Calculations on Al₂Ca₃As₄ [C2/c] (+2.4% biaxial strain in the (010) plane) with PET-MAD-S 1.6 (machine-learned potential) yield a strain energy Es of 8.313 meV atom⁻¹ and a mean in-plane normal stress in the tension-positive convention of 2.088 GPa. Calculations on SnHfGe₂O₈ [Cm] with HSE03 yield an average volume per atom of 12 Å3/atom. With HISS, we obtain for InCoMn₂ [F4̄3m] (remark: not the ground state; doubtful) a softest optical mode frequency at q = 0 (negative if unstable) of 131.0 cm^-1. Calculations on PtCa₂O₄ [Cmmm] with GW (G0W0@HSE06) yield a calculated lowest direct band-gap energy E_dir of 4.233 eV. Calculations on MoYN₃ [Cmcm] with SevenNet-l3i5 (machine-learned potential) yield a ΔEf of -0.9 eV/atom. With PET-OMat-S (machine-learned potential), we obtain for ordered Mg₀.₇₅Hg₀.₂₅Te [P4̄3m] (remark: without LO-TO splitting) a highest Γ-point phonon frequency of 254 cm^-1. With LDA, we obtain for Ca2Al2Se5 [P-3m1] (+1.5% biaxial strain in the (0001) plane) a calculated band gap of 0.6 eV. With HSE06, we obtain for PtCuCa₂N [P4/mmm] a bulk elastic modulus of 83 GPa. In the lab, Ni5Zr (F-43m) shows a formation enthalpy of -209.9 kJ/mol (powder, calorimetry). With HSE06, we obtain for Ni₅Zr [Cmmm] a ΔEf of -0.2 eV/atom. With HISS, we obtain for Sn₅SSe₃Te [I4mm] (on the lattice of Pb5SSe3Te) a calculated band gap of 0.5 eV. Calculations on Al₄InAs₄Sb [I4̄m2] with GFN1-xTB (tight binding) yield an average volume per atom of 23 Å3/atom. With PBEsol, we obtain for Sr2Cu2MgO2Se2 [I4/mmm] an average volume per atom of 16 Å3/atom.